First-principles data

When CdO (Fm-3m) is measured, the volume is 12.95 Å³/atom (diffraction).
Q: What does HSE06 give for wurtzite cadmium monoxide?
A: The atomic volume is 17 A^3/atom.

Q: What does PBEsol give for neutral V_Bi in Sc4BiAs2 (P21/m) (simulation box of 28 atoms)?
A: The density of electronic states g(E) within roughly 0.4 eV on either side of the Fermi level is 0.743 states/eV per atom.

Q: What does PBEsol give for Te_Se (site 2 of 2) in Y8GaP3Se4 (R-3m) (1 out of 8)?
A: The substitution energy E_sub is 1.1 eV.

Q: What does BLYP give for VSnS4 (P21/c)?
A: The density of electronic states g(E) within roughly 0.4 eV on either side of the Fermi level is 0.459 states/eV per atom, the DOS spin polarization near E_F is 31.51 % and the largest atomic spin magnetic moment is 1.357 Bohr magnetons.

Q: What does mBEEF give for TaPd2Zn (P4/mmm) (remark: doubtful: it includes the strain energy of another functional's geometry)?
A: The heat of formation is -0.5 eV/atom.

Q: What does HSE12 give for the (001) surface of V2TiO5 (Cmcm) (14.6 Å film)?
A: The magnetic moment is 0.5 μ_B/atom.

Q: What does PBEsol give for Cd substituting for Tl in Fr2AgTlI6 (Fm-3m) (1 in 4) (remark: doubtful)?
A: The substitution energy E_sub is 0.0 eV.

Task: estimate the PBEsol result for Ca2TaIr4Si3 (P-4m2).
Answer: density of electronic states g(E) within roughly 0.4 eV on either side of the Fermi level 0.509 states/eV per atom

Task: estimate the TASK result for Ga2Si2O7 (C2/m).
Answer: hole conductivity effective mass (directional harmonic mean) 1.784 m₀

Q: What does r2SCAN give for Ru2Co2NiAl5 (R-3m)?
A: The lowest zone-center optical phonon frequency (negative if imaginary) is 132.0 cm-1.

Q: What does r2SCAN give for a (101)-oriented film of Cu2Al5 (~8 Å thick, outermost Cu replaced by Pt)?
A: The vacuum work function is 4.3 eV.

Task: estimate the HSE06 result for a neutral Ti vacancy (next to 5 Nb and 5 Ti) in Ti3Nb2 (I4/mmm) (25-atom cell, Nb-rich) (remark: doubtful: it includes the strain energy of another functional's geometry).
Answer: formation energy E_f 1.3 eV